According to r2SCAN+rVV10, Ba₃PSb (P2₁/c) has a net spin moment of 0.00 Bohr magnetons per atom.

According to DFT (r2SCAN), Ba₆Mg₇ (R3̄m) has a net spin moment of 0.00 Bohr magnetons per atom.

According to DFT (r2SCAN), Ga₅NSr₆ (R3̄c) has a net spin moment of 0.00 Bohr magnetons per atom.

At the vdW-DF-cx level, NbTe₃ (Cmcm) shows a net spin moment of 0.00 Bohr magnetons per atom.

At the DFT (r2SCAN) level, Ag₁₆Cu₈O₃₂P₇Ru (P1) shows a net spin moment of 0.05 Bohr magnetons per atom.

According to r2SCAN+rVV10, Zn5Te4S (I-4) has a net spin moment of 0.00 Bohr magnetons per atom.

At the DFT (r2SCAN) level, NbSeTa (P4/nmm) shows a net spin moment of 0.00 Bohr magnetons per atom.

At the HSE06+D3 level, MgTe₃Zn₂ (Cc) shows a net spin moment of 0.00 Bohr magnetons per atom.

At the r2SCAN+rVV10 level, BrCsO₄ (I4₁/amd) shows a net spin moment of 0.00 Bohr magnetons per atom.

At the DFT (r2SCAN) level, C₅Ta₂Zr₄ (C2/m) shows a net spin moment of 0.00 Bohr magnetons per atom.

At the DFT (r2SCAN) level, RhZr₂ (I4/mmm) shows a net spin moment of 0.00 Bohr magnetons per atom.

According to DFT-PBEsol, Au₃Yb (Pmmn) has a net spin moment of 0.00 Bohr magnetons per atom.

According to DFT (r2SCAN), Na₄P₂S₆ (C2/m) has a net spin moment of 0.00 Bohr magnetons per atom.

At the DFT (r2SCAN) level, Ta4BeB3 (Pmm2) shows a net spin moment of 0.00 Bohr magnetons per atom.

At the DFT (r2SCAN) level, MgN₂Ta (R3̄m) shows a net spin moment of 0.00 Bohr magnetons per atom.

At the DFT (r2SCAN) level, In₃Sn (C2/m) shows a net spin moment of 0.00 Bohr magnetons per atom.

According to HSE06+D3, chalcopyrite As₂MgSi has a net spin moment of 0.00 Bohr magnetons per atom.

At the hybrid DFT (HSE06) level, stannite Cu₂GeSe₄Zn (I4̄2m) shows a net spin moment of 0.00 Bohr magnetons per atom.

According to DFT (r2SCAN), Al₂Ca₅Sb₆ (Pbam) has a net spin moment of 0.00 Bohr magnetons per atom.

At the DFT (r2SCAN) level, LaMg₃Ru (Pnma) shows a net spin moment of 0.00 Bohr magnetons per atom.

At the r2SCAN+rVV10 level, Pr(CN2)F (Cmcm) (remark: 4f moments left out) shows a net spin moment of 0.00 Bohr magnetons per atom.

At the DFT (r2SCAN) level, CuInS₅Zn₃ (Cm) shows a net spin moment of 0.00 Bohr magnetons per atom.

At the r2SCAN+rVV10 level, Hg2NpO4 (P21/c) shows a net spin moment of 0.00 Bohr magnetons per atom.

According to HSEsol, B₃LiN₆Sr₄ (Im3̄m) has a net spin moment of 0.00 Bohr magnetons per atom.

At the DFT (r2SCAN) level, Ag₄Al₂Ca (I4/mmm) shows a net spin moment of 0.00 Bohr magnetons per atom.

At the r2SCAN+U level, FeMn₂O₆Re (P2₁/c) shows a net spin moment of 0.00 Bohr magnetons per atom. Experimentally, FeMn2O6Re (P21/c) has a saturation moment per atom of 0.5 μB (magnetisation).

At the DFT (r2SCAN) level, CuO₃Ti (P2₁/c) (remark: the magnetic order is undecided) shows a net spin moment of 0.20 Bohr magnetons per atom.

At the DFT (r2SCAN) level, InTc₂Ti₃ (P4/mmm) shows a net spin moment of 0.00 Bohr magnetons per atom.

At the DFT (r2SCAN) level, Al₂Cu₄Ti₃ (Cmcm) shows a net spin moment of 0.47 Bohr magnetons per atom.

At the r2SCAN+rVV10 level, CuSb₃Sn₂ (P3̄m1) shows a net spin moment of 0.00 Bohr magnetons per atom.

At the DFT (r2SCAN) level, BPt₂ (Pnnm) shows a net spin moment of 0.00 Bohr magnetons per atom.

According to DFT (r2SCAN), CsCl-type RuSi has a net spin moment of 0.00 Bohr magnetons per atom.